Calculated properties

| compound | symmetry | system | measured | functional | remark | cell volume per atom [Å3/atom] |
|---|---|---|---|---|---|---|
| CoNiSi | Pnma | at 5 GPa | - | r2SCAN meta-GGA | - | 10.3 |
| Ir₅Ta₃Ti₃W | Cmm2 | - | - | DFT (PBEsol) | - | 15.3 |
| A15 PdV₃ | Pm-3n | +1% uniaxial strain along [111] | unstrained PdV3 (Pm-3n): volume 13.96 Å³/atom (diffraction) | r2SCAN+D3(BJ)+SOC | - | 13.5 |
| PbSe₄Zn₂ | I-42m | - | - | MS1 | - | 27.0 |
| YGe3 | Cmcm | -1% biaxial strain in the (100) plane | - | DFT (PBEsol) | - | 19.8 |
| Co8Fe4AlSi3 | Pm-3m | -1.5% biaxial strain in the (001) plane | - | DFT (PBEsol) | - | 10.7 |
| Co₃Cr | Pm-3m | - | - | DFT (PBEsol) | - | 10.1 |
| Cl₃Na | R-3m | -0.5% uniaxial strain along [1-100] | - | MS1 | doubtful: the cells may differ in a second way, such as a distortion that only some of them made, so their differences needn't come from the stated change | 29.5 |
| body-centered cubic Si | Im-3m | - | Si (Fd-3m): volume 20.02 Å³/atom (diffraction) | MS2 | - | 14.2 |
| CoP₂Rh₄Sr | Immm | - | - | r2SCAN meta-GGA | - | 15.1 |
| Mg2SnZnO4 | P2/m | at 16 GPa | - | MACE-MPA-0 (machine-learned potential) | - | 10.4 |
| C₂H₅NO₂ | P2₁ | at 4 GPa | C2H5NO2 (P21) at ambient pressure: volume 7.87 Å³/atom (diffraction) | rVV10 | - | 6.8 |